Calculated properties

LDA gives the (112̄0) surface of InGaZnO₄ (IGZO) in R3m, #160 (6.6 Å thick film) a calculated minimum direct band gap of 1.782 eV. In the lab, bulk InGaZnO4 (R-3m) shows a band gap of 3.5 eV (single crystal).
HSE06@PBE predicts that a (112̄0)-oriented MgZnS₂ surface in R3m, #160 (3.9 Å thick film) has a calculated minimum direct band gap of 4.268 eV.
HSE06 gives a thin (110)-oriented layer of BaMg₂N₂ (~11 Å thick, indexed on the ordered crystal's axes, outermost Ba replaced by Sr) a calculated minimum direct band gap of 0.485 eV.
PBE0@PBE gives a (1 0 0)-oriented LiSbF₂Br₂ surface in Pmn2₁, #31 (7.8 Å thick film) a calculated minimum direct band gap of 4.861 eV.
PBEsol gives the (110) surface of zinc-blende GaP in F-43m (11.5 Å film) a calculated minimum direct band gap of 1.636 eV. Experimentally, bulk GaP (F-43m) has a smallest direct gap of 2.88 eV (0 K, optical absorption).
PBEsol gives a thin (100)-oriented layer of Ga₅As₂Sb₃ (film thickness ~8 Å, {110}-oriented with respect to the parent cubic axes, P in place of the outermost As) a calculated minimum direct band gap of 0.760 eV.
HSE03 predicts that a 2D slab of beta-lead monoxide in Pbcm, #57 (2 monolayers) has a calculated minimum direct band gap of 3.405 eV. As measured, bulk PbO (P4/nmm) has a smallest direct gap of 2.84 eV (300 K, optical absorption).
HSE06@PBE predicts that the (110) surface of rock-salt CsF in Fm-3m (10.5 Å film) has a calculated minimum direct band gap of 6.202 eV.
HSE06@PBE gives a (0 1 0)-oriented MgCd₂Te₃ surface in Imm2, #44 (6.9 Å thick film) a calculated minimum direct band gap of 2.537 eV.
PBEsol+D3 predicts that a (1 1 0)-oriented SnGeO₄ surface in I4₁md, #109 (9.4 Å thick film) has a calculated minimum direct band gap of 1.453 eV.
PBE gives a 2D slab of AuTlI₄ in P2₁/c, #14 (layer number N = 1) a calculated minimum direct band gap of 0.716 eV.
r²SCAN+D4 gives the (010) surface of Ga3AlN4 in C2/m (6.0 Å film) (remark: doubtful: the gap is so narrow that the bands may be crossed or inverted) a calculated minimum direct band gap of 0.039 eV. When Ga3AlN4 (alloy, P63mc) is measured, the band gap is 3.95 eV (film, 106 nm, 300 K, spectroscopic ellipsometry).
HSE06 predicts that a thin (001)-oriented layer of SrS (strontium sulphide) (t ≈ 9 Å, outermost Sr atoms replaced with Ba) has a calculated minimum direct band gap of 2.862 eV.
PBE gives a (112̄0)-oriented LaAgO₂ surface in R3̄m, #166 (5.8 Å thick film) a calculated minimum direct band gap of 2.251 eV.
PBE+D3(BJ) gives a 2D slab of InSb₃SeTe₅ in Pm, #6 (2 monolayers) (remark: doubtful: the gap is so narrow that the bands may be crossed or inverted) a calculated minimum direct band gap of 0.454 eV.
HSE06@PBE gives Ga₂TeSe in P3m1, #156 a calculated minimum direct band gap of 0.929 eV. In experiments on GaTe0.5Se0.5 (alloy, monoclinic, C2/m), the band gap is 1.8 eV (nanostructure, photoluminescence).
HSE06 predicts that a (1 1 0)-oriented rutile-type silicon dioxide surface (9.0 Å thick film) has a calculated minimum direct band gap of 5.228 eV. Experimentally, bulk SiO2 (P42/mnm) has an optical gap of 8.75 eV (single crystal, 290 K, optical absorption threshold).
HSEsol gives a (1 0 0)-oriented In₂TeS surface in Pmn2₁, #31 (8.5 Å thick film) a calculated minimum direct band gap of 1.819 eV.
PBE predicts that the (11-20) surface of Ga2PAs in P3m1 (7.8 Å film) has a calculated minimum direct band gap of 1.827 eV. Measurements on GaP0.5As0.5 (alloy, F-43m) find a smallest direct gap of 2.04 eV (polycrystal, 1e+17 carriers per cm³, 300 K, electroreflectance).
PBEsol predicts that a (112̄0)-oriented Al₄PAs₂Sb surface in R3m, #160 (4.1 Å thick film) has a calculated minimum direct band gap of 1.907 eV.
revPBE gives the (0 1 0) surface of AlNbO₄ (aluminium niobate) in Pbcn, #60 (16.9 Å thick film) a calculated minimum direct band gap of 2.659 eV.
HSE06@PBE gives NaLiS₂ in C2/m, #12 a calculated minimum direct band gap of 2.764 eV.
PBE gives SnMgO₂ in P4/nmm, #129 a calculated minimum direct band gap of 2.192 eV.
PBE gives a (112̄0)-oriented GaAl₃AsSb₃ surface in R3m, #160 (4.3 Å thick film) a calculated minimum direct band gap of 1.514 eV.
PBE+D3 predicts that the (10-10) surface of hexagonal diamond Sn in P63/mmc (11.9 Å film, hydrogen-capped) has a calculated minimum direct band gap of 0.264 eV. Experimentally, bulk Sn (Fd-3m) has a band gap of 0 eV (at an unstated temperature).
HSE06@PBE gives GaAlAs2 in P3m1 a calculated minimum direct band gap of 1.445 eV.
HSE06@PBE predicts that the (1 0 1) surface of Bi₂O₂Se (bismuth oxyselenide) in I4/mmm, #139 (7.5 Å thick film) has a calculated minimum direct band gap of 2.619 eV.
PBE predicts that a (0 1 0)-oriented arsenopyrite iron sulfarsenide surface (5.6 Å thick film) (remark: doubtful) has a calculated minimum direct band gap of 0.433 eV. Experimentally, bulk FeAsS (P21/c) has a band gap of 0.78 eV.
PBEsol gives a (0 1 0)-oriented YSc₂N₃ surface in Immm, #71 (9.3 Å thick film) (remark: doubtful: the gap is so narrow that the bands may be crossed or inverted) a calculated minimum direct band gap of 0.045 eV.
PBE predicts that a (112̄0)-oriented BeTiCTe surface in R3m, #160 (5.0 Å thick film) (remark: doubtful: the cells may differ in a second way, such as a distortion that only some of them made, so their differences needn't come from the stated change) has a calculated minimum direct band gap of 0.453 eV.
PBEsol+D3 gives a (1 1 0)-oriented ZB indium(III) phosphide surface (8.4 Å thick film) a calculated minimum direct band gap of 1.315 eV. Experiment gives bulk InP (zinc-blende, F-43m) a band gap of 1.29 eV.
PBE gives a (112̄0)-oriented TlInP₂ surface in R3m, #160 (4.3 Å thick film) a calculated minimum direct band gap of 1.484 eV.